DFT results

PET-OMat-S (machine-learned potential) gives Fe6Cu3PdNi2 in P4/mmm, tetragonal (-2.25% isotropic strain within the (001) plane) a cell volume per atom of 11.8 Å^3/atom.
PBEsol gives Mn2Ga3 in P4/m (spins alternating (001) planes) a cell volume per atom of 13.5 Å^3/atom.
MACE-MPA-0 (machine-learned potential) predicts that In2Cu2Hf2Se5S in Pm, monoclinic has a cell volume per atom of 24.5 Å^3/atom.
r²SCAN+D3(BJ) gives CO2 in Cmce, orthorhombic a cell volume per atom of 13.6 Å^3/atom. Experimentally, CO2 (Pa-3) has a volume of 14.82 Å³/atom (150 K, diffraction).
PBEsol gives Sr2Ca4SeTe5 in C2/m, monoclinic (uniaxial strain ∥ [010]: +2%) a cell volume per atom of 32.1 Å^3/atom.
LDA gives Nb4W3Mo2 in P-3m1 a cell volume per atom of 15.9 Å^3/atom.
HSE06 gives PdAg2Sn4 in C2/m, monoclinic a cell volume per atom of 22.4 Å^3/atom.
vdW-DF gives SiGe4C3 in I-42m, tetragonal (+1.5% isotropic strain within the (100) plane) a cell volume per atom of 15.6 Å^3/atom.
PBE+U gives Cs2NiGe2O6 in C2221, orthorhombic a cell volume per atom of 18.2 Å^3/atom.
PBEsol predicts that Ag7Zr6F31 in R-3, rhombohedral (uniaxial strain ∥ [11-20]: +0.5%) has a cell volume per atom of 12.4 Å^3/atom. When unstrained Ag7Zr6F31 (R-3) is measured, the volume is 12.61 Å³/atom (diffraction).
PET-OMat-S (machine-learned potential) gives TiCoNi2Al4 in P4/mmm a cell volume per atom of 13.0 Å^3/atom.
SevenNet-l3i5 (machine-learned potential) gives BaAl2ZrO6 in R32, rhombohedral (at a pressure of 12 GPa) a cell volume per atom of 10.4 Å^3/atom.
non-SCC DFTB (tight binding) gives SiO2 in P212121, orthorhombic (-1% isotropic strain within the (001) plane) a cell volume per atom of 13.3 Å^3/atom. In the lab, unstrained SiO2 (P212121) shows a volume of 15.57 Å³/atom (diffraction).
PBEsol predicts that V4ZnC2As in P-6m2, hexagonal (uniaxial strain ∥ [11-20]: -1.5%) has a cell volume per atom of 11.5 Å^3/atom.
r²SCAN+rVV10 predicts that V3Co in Pm-3n, cubic (+1% isotropic strain within the (110) plane) has a cell volume per atom of 12.3 Å^3/atom.
PET-OMat-S (machine-learned potential) gives TiSnS4 in P-4m2, tetragonal a cell volume per atom of 22.3 Å^3/atom.
PBEsol gives ordered W1.5Mo0.5Si in Fmm2, orthorhombic a cell volume per atom of 14.3 Å^3/atom.
HSE03 gives MnFe8Ni3 in Pmmm, orthorhombic (at a pressure of 7.5 GPa) a cell volume per atom of 11.8 Å^3/atom.
r2SCAN predicts that UReB3 in P63/mmc (+1.6% uniaxial strain along [11-20]) has a cell volume per atom of 11.4 Å^3/atom. Experimentally, unstrained UReB3 (P63/mmc) has a volume of 11.40 Å³/atom (diffraction).
r²SCAN+D3(BJ) predicts that γ-SeO2 in Pmc21, orthorhombic (-1% isotropic strain within the (001) plane) has a cell volume per atom of 13.9 Å^3/atom. In experiments on unstrained SeO2 (P42/mbc), the volume is 14.65 Å³/atom (173 K, diffraction).
HSE06 gives ordered Mg0.25Zn0.75Co in P4/mmm, tetragonal a cell volume per atom of 13.5 Å^3/atom.
PBEsol gives ordered AlAs0.8Sb0.2 in I-4, tetragonal (uniaxial strain ∥ [001]: +2.25%) a cell volume per atom of 24.3 Å^3/atom.
r2SCAN predicts that In3Ga4AlSb8 in Pm has a cell volume per atom of 31.3 Å^3/atom.
PET-OMat-S (machine-learned potential) gives Y2Ga4ScAlN8 in Amm2 a cell volume per atom of 13.5 Å^3/atom.